Calculated properties

1. CuAl2-type iron hemiboride: PBEsol spin moment at the Fe site 1.65 μ_B; vs measured: ordered moment 1.9 μB (tetragonal CuAl2-type, for Fe)
2. hercynite (ferrous aluminate): MS2 spin moment at the Fe site 3.19 μ_B
3. Fe2B2O5 (space group P-1): r2SCAN spin moment at the Fe site 3.38 μ_B
4. B20 iron monogermanide (space group P2$_1$3, cubic): revPBE+D3 spin moment at the Fe site 1.12 μ_B; vs measured: ordered moment 1 μB (cubic B20, for Fe, quoted from earlier work)
5. calcite-type iron(II) carbonate: PBE+U spin moment at the Fe site 3.48 μ_B; vs measured: ordered moment 5 μB (calcite type, for Fe, neutron diffraction)
6. PrFe4P12 (space group Im-3): rVV10 (remark: 4f moments left out) spin moment at the Fe site 0.00 μ_B
7. chalcopyrite AgFeSe$_2$: PBE+D3 spin moment at the Fe site 2.99 μ_B
8. kagome Fe$_3$Sn$_2$: HSE06 spin moment at the Fe site 3.04 μ_B; vs measured: ordered moment 2.02 μB (rhombohedral, for Fe, 4.2 K)